Task: estimate the r²SCAN result for GaBa3O4F (space group #140).
Answer: calculated band gap 4.77 eV

Task: estimate the PBEsol result for SnMnCu2OSe3 (space group #8).
Answer: calculated band gap 0.00 eV

Task: estimate the optB86b-vdW result for Nb2Ta2CN (space group #156) (+2% biaxial strain parallel to (0001)).
Answer: calculated band gap 0.00 eV

Task: estimate the HISS+SOC result for LuNaCs2F6 (space group #225).
Answer: calculated band gap 9.76 eV

Q: What does HISS give for SnAgPdHf (space group #216)?
A: The calculated band gap is 0.00 eV.

Q: What does PBEsol give for CaO2 (space group C2/c) (-3% biaxial strain in the (001) plane)?
A: The calculated band gap is 2.95 eV.

Q: What does HSE06 give for MoNb3C2N2 (space group P3m1)?
A: The calculated band gap is 0.00 eV.

Q: What does GW (G0W0 from r2SCAN) give for BeHgMg2S4 (space group R3m)?
A: The calculated band gap is 2.53 eV.

Task: estimate the HSEsol result for AlGaCdSTe3 (space group #1).
Answer: calculated band gap 2.32 eV

Q: What does HSE06 give for CdMg2STe2 (space group C222)?
A: The calculated band gap is 1.41 eV.

Q: What does HSE06 give for Ti3La4O12 (space group #148) (+1.2% biaxial strain parallel to (11-20))?
A: The calculated band gap is 4.57 eV.
Measurements on unstrained Ti3La4O12 (R-3) find a band gap of 3.9 eV (powder, diffuse reflectance).

Task: estimate the DD-r2SCANH result for ordered Sn0.5Si0.5O2 (space group #65) (at p = 15 GPa).
Answer: calculated band gap 6.21 eV

Task: estimate the GW (G0W0 from r2SCAN) result for 2H delafossite CuYO2.
Answer: calculated band gap 3.65 eV
In the lab, CuYO2 (phase not stated) shows an optical gap of 3.5 eV.

Task: estimate the r2SCAN+D3(BJ)-ATM result for ordered Ga0.5Al0.5P0.25As0.75 (space group #25).
Answer: calculated band gap 1.59 eV

Task: estimate the HSE06 result for Sn2ZrS2Se4 (space group #164).
Answer: calculated band gap 0.88 eV

Task: estimate the GW (G0W0 from PBE) result for ordered TlCd0.5Zn0.5F3 (space group #225).
Answer: calculated band gap 6.29 eV